Simulation summary

At the DFT (PBEsol) level, CaLuTeSe in #160 shows a bulk modulus K of 61 GPa.
At the hybrid DFT (HSE06) level, wurtzite BeTe shows a calculated VBM–CBM gap of 2.93 eV. Experimentally, BeTe (zinc blende, F-43m) has a band gap of 2.8 eV (300 K, indirect, optical reflection).
According to DFT (PBEsol), MgY3GaSi in #139 has a longitudinal wave velocity of the polycrystalline aggregate of 4.415 km/s, a transverse acoustic velocity vT in polycrystalline form of 2.212 km/s and a Debye temperature derived from elastic moduli of 260.2 K.
At the PET-OMat-S (machine-learned potential) level, TaGe2 in #70 shows an atomic volume of 16.5 A^3/atom. In experiments on TaGe2 (P6222), the volume is 15.79 Å³/atom (diffraction).
According to DFT (r2SCAN), Mo4Ag in I4/m has a cell length a of 7.070 Å, a c-axis lattice parameter of 3.196 Å, a mass per unit volume of 10.22 g/cm3 and a mean nearest-neighbour distance of 2.705 Å.
At the PBEsol+D3 level, NaLi2Bi in #160 (remark: doubtful: so small a gap may close between the k-points) shows a calculated VBM–CBM gap of 0.04 eV.
At the HISS+SOC level, Zn4STe3 in #25 shows a calculated VBM–CBM gap of 2.04 eV.
At the LDA (VWN) level, VNi2Sn in #225 (at the lattice parameters of NbNi2Sn) shows an electronic DOS in a window of about ±0.2 eV centered on the Fermi energy of 1.333 states/eV per atom, an average electron speed at the Fermi level of 1.796 10⁵ m/s, a spin polarization near the Fermi level of 49.07 % and a highest spin moment of any atom of 0.686 μ_B.
According to MACE-MPA-0 (machine-learned potential), BaRhZn2 in #166 has a lowest optical phonon frequency at Γ (imaginary shown as negative) of 42.66 cm-1.
At the PET-MAD-S 1.6 (machine-learned potential) level, CGe7 in #156 shows a bulk modulus K of 77 GPa.
At the r²SCAN-L level, Sc2AsN in #123 (remark: doubtful: the cell and its end members may not have kept one structure) shows an enthalpy of mixing ΔH_mix from the Fm-3m end members ScN and ScAs of 558.6 meV atom⁻¹.
At the PET-OMat-S (machine-learned potential) level, ZrTi3N2 in #74 shows a lowest optical phonon frequency at Γ (imaginary shown as negative) of -146.5 cm-1.